Computed values

We ran r2SCAN+D4 on triclinic CuNbCl6 (space group P1) and found that its formation energy from the elements is -1.34 eV per atom.

When GaS (space group C2/m) is calculated with r2SCAN+rVV10, the computed band-gap energy is 1.40 eV. In experiments on GaS (β), the band gap is 2.5 eV (indirect).

When triclinic LiYMo2O8 (space group P-1) is calculated with r²SCAN, the crystallographic density Dx is 4.44 g/cm3, the formation energy with respect to competing phases is 1 meV per atom and the cohesive energy Ec is 5.91 eV per atom. As measured, LiYMo2O8 (scheelite, I41/a) has a density of 4.67 g/cm³ (single crystal).

When cubic PaSb (space group Fm-3m) is calculated with GGA-PBEsol, the computed band-gap energy is 0.00 eV.

We ran GGA-PBEsol on tetragonal LiZr2MoIn2 (space group P4/mmm) and found that its ωln is 12.2 meV, its London penetration depth λL in the clean limit is 63 nm, its superconducting coherence length in the clean limit is 55 nm, its superconducting gap variation over the Fermi surface is 80 %, its λ⟨ω²⟩ is 211 meV² and its thermodynamic critical magnetic field at 0 K is 72 mT.

We ran r²SCAN on cubic Pd3Ag5Cd8 (space group Pm-3m) and found that its total magnetic moment per atom is 0.00 μB per atom.

We ran GGA-PBEsol on tetragonal PbThTe (space group P4/nmm) and found that its ωln is 9.9 meV and its λ⟨ω²⟩ is 22 meV².

When rhombohedral CsGeF3 (space group R3m) is calculated with r²SCAN, the volume per atom is 21.3 Å³ per atom.

We ran an independent-particle absorption spectrum (r2SCAN, shifted to HSE06's gap) on trigonal BaMg2P2 (space group P-3m1) and found that its high-frequency dielectric constant ε∞ in the independent-particle approximation is 7.07, its IPA birefringence Δn(0) in the static limit is 0.059, its independent-particle refractive index in the long-wavelength limit is 2.66, its spread of the absorption onset energy E_onset between polarisations is 0.00 eV and its computed absorption onset offset E_onset − Eg is 0.71 eV.

We ran r2SCAN+rVV10 on tetragonal NaAlSe2 (space group I-42d) and found that its total magnetic moment per atom is 0.00 μB per atom.

We ran GGA-PBEsol on Pd7Be (space group R3) and found that its crystallographic density Dx is 11.18 g/cm3 and its DOS at the Fermi level is 1.45 per eV per atom.

We ran HSE on tetragonal AgGaTe2 (space group I-42d) and found that its computed band-gap energy is 1.18 eV. Experiment gives it a band gap of 1.32 eV.